DFT results

formula  symmetry  case  experiment  functional  remark  result
rock-salt lithium chloride  -  -  bulk modulus 29.8 GPa (rocksalt, 298 K, isothermal, from compiled compressibilities)  DFT-LDA  -  incompressibility 41 GPa
tetragonal ordered AlSb0.25As0.75  No. 121  -  -  r2SCAN+D3(BJ)  -  atomic volume 24 Å3/atom
tetragonal CaRu2P2  No. 139  on the lattice of LaRu2P2  -  LDA (VWN)  -  electronic density of states near the Fermi level (within about 0.2 eV) 0.345 states/eV per atom
rock-salt indium monotelluride  -  -3% biaxial strain in the (111) plane, other dimensions held  -  PW91  -  electronic density of states near the Fermi level (within about 0.2 eV) 0.418 states/eV per atom; ⟨vF⟩ 10.86 10⁵ m/s
cubic titanium dichloride  No. 225  -  -  hybrid DFT (HSE06)  -  largest local spin magnetic moment μ_spin 1.616 μ_B
rock-salt RbCl  Fm-3m  -  shear modulus 7.5 GPa (cubic, 293 K, polycrystalline average calculated from single-crystal elastic data), Young's modulus 19.73 GPa (NaCl structure, polycrystal, 298 K, Voigt-Reuss-Hill average of single-crystal constants, from single-crystal elastic constants), C11 36.3 GPa (rock salt, single crystal), C12 6.15 GPa (NaCl structure, single crystal, 298 K, adiabatic, ultrasonic), C44 4.7 GPa (295 K), Poisson's ratio 0.299 (rock salt, 298 K, Hill average from single-crystal stiffnesses, ultrasonic pulse)  DFT (PBE)  -  Hill-averaged shear modulus GH 7.67 GPa; Young's modulus E in the Hill approximation 19.51 GPa; c11 31.80 GPa; c12 5.44 GPa; c44 5.26 GPa; νH 0.271
epsilon-zirconium dihydride  -  -  -  PET-MAD-S 1.6 (machine-learned potential)  doubtful: it relaxed to a cell whose proportions differ from the given one's by over 8%  c44 53.21 GPa; νH 0.361; polycrystalline longitudinal elastic wave velocity vl 4.949 km s⁻¹; vt (polycrystal) 2.305 km s⁻¹; elastic Debye temperature θD 365.8 K
L10 AgPd  -  -  -  DFT (PBE)  -  electronic density of states near the Fermi level (within about 0.4 eV) 0.564 states/eV per atom; ΔE_mix vs. Fm-3m Ag and Fm-3m Pd -44.08 meV atom⁻¹